HSE06 gives ZnZrF6 (space group R-3, no. 148) (-0.8% uniaxial strain parallel to [0001]) a calculated smallest direct gap of 8.769 eV.
PBEsol gives Hf2Ti3VIn2C2 (space group Fmmm, no. 69) a density of states within about 0.4 eV of the Fermi level of 0.767 states/eV per atom, a shear modulus (Hill average) of 85.48 GPa, a Young's modulus (Hill average) of 218.1 GPa, a highest zone-centre vibration of the computed cell of 657.3 cm⁻¹, a Poisson's ratio (Hill average) of 0.276 and a longitudinal speed of sound in a polycrystal of 5.664 km/s.
rVV10 gives GeNb3C3Sn (space group Pmm2) a density of states within about 0.2 eV of the Fermi level of 0.502 states/eV per atom, a shear modulus (Hill average) of 29.94 GPa, a Young's modulus (Hill average) of 82.91 GPa and a Poisson's ratio (Hill average) of 0.385.
PBEsol gives LuSc3GaN5 (space group R3m) (remark: doubtful: the gap is so narrow that the bands may be inverted) a hole mass (harmonic mean over directions) of 0.564 m_e.
HSE06 predicts that CrGaNbVO8 (space group Cm, no. 8) has a net magnetic moment of 0.25 μB/atom.
PBE0-1/3 gives In4P3Sb (space group P3m1) a volume of 27.5 Å³/atom.
HSE06 gives Ti2Au3Ag (space group P4mm, no. 99) a net magnetic moment of 0.21 μB/atom.
HSE06 gives Hg3BiClI2 (space group Pm, no. 6) a calculated band gap of 0.25 eV.
r2SCAN+rVV10 gives HgGaCl (space group P3m1, no. 156) a bulk modulus of 22 GPa.
r2SCAN predicts that ordered AgIn0.5Ga0.5SeTe (space group C2, no. 5) (+3% biaxial strain parallel to (001)) has a lowest optical phonon at the zone centre (negative if imaginary) of 21.32 cm⁻¹.
r2SCAN+rVV10 gives TiPtCu4 (space group F-43m, no. 216) a density of states within about 0.2 eV of the Fermi level of 0.363 states/eV per atom.
r2SCAN+D3(BJ) gives AlZn3GaSe6 (space group R3m, no. 160) a lowest optical phonon at the zone centre (negative if imaginary) of 28.43 cm⁻¹.
PET-OMat-S (machine-learned potential) gives ordered AgBTe0.5SSe0.5 (space group C2, no. 5) (remark: doubtful: the cell and its end members may not have kept one structure) an energy of mixing from Ag2B2S3Se and Ag2B2Te3Se in the C2 structure of -3.221 meV/atom.
SG4 predicts that ZnTiTa (space group P4/nmm) has a volume of 16.2 Å³/atom.
HSE12s predicts that monoclinic BaBiO3 (space group C2/m) (-2% biaxial strain in the (001) plane) has a calculated band gap of 1.13 eV.
r2SCAN gives Ag2CuIn (space group Pmmm) a formation energy of 0.03 eV/atom.
HISS predicts that ordered Mg0.4Cd0.2Zn0.4Se (space group I-4m2, no. 119) has a bulk modulus of 58 GPa.
rVV10 predicts that Pb3Sn3Se2Te4 (space group C2/m, no. 12) (+3% biaxial strain parallel to (010)) (remark: doubtful: the gap is so narrow that the bands may be crossed or inverted) has a calculated smallest direct gap of 0.194 eV.
LDA predicts that η-AuSn4 (space group Ccce, no. 68) (+1.6% biaxial strain parallel to (010)) has a density of states within about 0.2 eV of the Fermi level of 0.472 states/eV per atom.
HSE06 predicts that Al2S3 (space group I41md) has a calculated smallest direct gap of 4.253 eV. In experiments on Al2S3 (α, P61), the band gap is 4.1 eV (300 K).
PBE0 predicts that CuBiSe2 (space group R3m) (remark: doubtful) has a calculated band gap of 1.28 eV.
PBEsol gives TiTaCuC (space group R3m, no. 160) (using the TiTaAuC cell parameters) (remark: doubtful: a control may not isolate what it is meant to, or may not be quite as described) a phonon-limited resistivity at 300 K of 107.3 μΩ cm.
PBEsol gives BaAs (space group C2/m) a density of 5.514 g/cm³, a mean distance to the nearest neighbour of 2.860 Å, a lattice constant a of 11.44 Å, a lattice constant b of 4.518 Å, a lattice constant c of 5.004 Å and a β of the conventional cell of 98.71 °.
r2SCAN predicts that orthorhombic perovskite SrZrO3 (space group Pnma, no. 62) ([010]–[100] shear strain: +4.5%) has a static dielectric constant of 36.5. In the lab, unstrained SrZrO3 (Pnma) shows a static permittivity of 38 (ceramic, 293 K).
PBEsol+DMFT gives BaRuPb2O6 (space group R-3, no. 148) (using the CaRuPb2O6 cell parameters) a largest lasting moment of a d shell in the paramagnet of 1.027 μB, a largest instantaneous moment of a d shell of 1.918 μB and a mass enhancement of the quasiparticles of 2.092.
HSE06 gives SrAg2GaSn (space group C2, no. 5) a density of states within about 0.4 eV of the Fermi level of 0.359 states/eV per atom.
r2SCAN gives ordered Cd0.2Zn0.8Se0.8Te0.2 (space group Imm2, no. 44) (at 2 gigapascals) a calculated smallest direct gap of 1.319 eV.
r2SCAN+D3(BJ) predicts that SrSeS (space group Cmcm, no. 63) has a volume of 27.1 Å³/atom.
r2SCAN+D4 predicts that Hg6S5Se (space group Pmm2, no. 25) (remark: doubtful: it includes the strain energy of another functional's geometry) has a formation energy of -0.23 eV/atom.
optB86b-vdW predicts that Pb3CdSnTe5 (space group R3m) has a calculated band gap of 0.28 eV.
PBEsol predicts that ScHfS (space group P4/nmm) has a bulk modulus of 100 GPa.
HSE06 gives VP (space group Cmcm, no. 63) a volume of 12.3 Å³/atom. In the lab, VP (P63/mmc) shows a volume of 13.62 Å³/atom (diffraction).